First-principles data

crystal	space group	case	method	remark	result	expt.
MnCo2NiB4 (manganese cobalt nickel boride)	No. 6	-	LDA	doubtful: it includes the strain energy of another functional's geometry	formation energy -0.4 eV atom⁻¹	-
Zr2FePt3 intermetallic	No. 166	+3.6% shear strain between [0001] and [1-100]	PBEsol	-	calculated electronic band gap 0.0 eV	-
Ta2NbW2C5 (tantalum niobium tungsten carbide)	No. 166	+1.5% biaxial strain in the (0001) plane	PBEsol	-	length of lattice vector a 3.161 Å; unit cell dimension c 37.74 Å; D_calc 13.46 g/cm3; average nearest-neighbor distance 2.203 Å; shortest center-to-vertex distance in the C coordination polyhedron 2.173 Å; d_max from C to its first coordination shell 2.242 Å	-
CsS6Te2	No. 166	-	PBEsol	-	D_calc 3.616 g/cm3; average nearest-neighbor distance 2.658 Å; length of lattice vector a 9.098 Å; unit cell dimension c 22.31 Å; mean distance between the sulfur site and the 2 closest atoms 2.527 Å	-
AlN (aluminum nitride)	-	-	LDA	-	bulk elastic modulus 212 GPa	bulk modulus 208 GPa (wurtzite, powder, high-pressure XRD)
Li4ScNbN4 (lithium scandium niobium nitride)	No. 10	-1% uniaxial strain along [100]	PBE	-	calculated electronic band gap 0.9 eV	-
ordered Cd0.5Hg0.5S0.5Te0.5	No. 160	+1.5% biaxial strain in the (0001) plane	PBE	-	ΔE vs. the undeformed cell 2.842 meV per atom; average in-plane normal stress (+ tensile, − compressive) 0.951 GPa	-
HfZrTiTe6 (hafnium zirconium titanium telluride)	No. 156	+1.5% biaxial strain in the (0001) plane	optB88-vdW	-	electronic density of states near the Fermi level (within about 0.2 eV) 0.338 states/eV per atom; ΔE vs. the undeformed cell 3.789 meV per atom; average in-plane normal stress (+ tensile, − compressive) 1.317 GPa	-
Li2GaAlO4	Pc	+2% biaxial strain in the (001) plane	PBEsol	-	ΔE vs. the undeformed cell 3.773 meV per atom; average in-plane normal stress (+ tensile, − compressive) 3.164 GPa	-
Ba3ZrRu2O9 (barium zirconium ruthenium oxide)	No. 123	-	MACE-MPA-0 (machine-learned potential)	-	C44 73.88 GPa; Poisson's ratio (Hill) 0.302; polycrystalline longitudinal sound velocity 6.147 km s⁻¹; polycrystalline transverse sound velocity 3.277 km s⁻¹; Debye temperature ΘD from the average sound velocity 450.7 K	-
ordered AgAsS1.5Te1.5	No. 8	-	MACE-MPA-0 (machine-learned potential)	-	volume per atom 30 Å³ per atom	-
CF3ORb	No. 14	-	r2SCAN	-	bulk elastic modulus 19 GPa	-
Sr4Ni7Sn9 intermetallic	No. 115	-	PBE	-	formation energy -0.4 eV atom⁻¹	-
Bi8Te9	R-3m	+2.25% biaxial strain in the (0001) plane, other dimensions held	GFN1-xTB (tight binding)	-	ΔE vs. the undeformed cell 12.48 meV per atom; average in-plane normal stress (+ tensile, − compressive) 2.614 GPa	-
cubic CZr	-	+4.5% uniaxial strain along [001], other dimensions held	RPBE	-	calculated electronic band gap 0.0 eV	-
Ge2SiW	No. 115	-	r2SCAN	-	calculated electronic band gap 0.0 eV	-
ordered ZnS0.75Se0.25	No. 156	-	PBEsol	without LO-TO splitting	highest optical phonon frequency at Γ 336 cm-1	-
rock salt HgTe	No. 225	-	PET-MAD-S 1.6 (machine-learned potential)	-	formation energy -0.1 eV atom⁻¹	HgTe (cubic, F-43m): formation enthalpy -32.2 kJ/mol (298 K)
LiAlS2	P3m1	-3% biaxial strain in the (0001) plane	WC	-	volume per atom 19 Å³ per atom	-
thortveitite-type In2O7Si2	-	-	PBEsol	-	formation energy -2.3 eV atom⁻¹	-
TiO2 (titanium oxide)	No. 154	-0.8% uniaxial strain along [1-100]	PET-MAD-S 1.6 (machine-learned potential)	-	ΔE vs. the undeformed cell 0.185 meV per atom; longitudinal stress in uniaxial tension (+) or compression (−) -0.372 GPa	-
LuInGa2O6 (lutetium indium gallium oxide)	No. 164	on the lattice of ScInGa2O6	PBEsol	-	average nearest-neighbor distance 1.973 Å	-
LaN (lanthanum nitride)	No. 186	on the lattice of AcN	HSE06	-	calculated electronic band gap 2.2 eV	-
ordered Ga0.875Al0.125Sb	No. 25	-0.8% biaxial strain in the (001) plane	PET-MAD-S 1.6 (machine-learned potential)	-	ΔE vs. the undeformed cell 0.863 meV per atom; average in-plane normal stress (+ tensile, − compressive) -0.605 GPa	-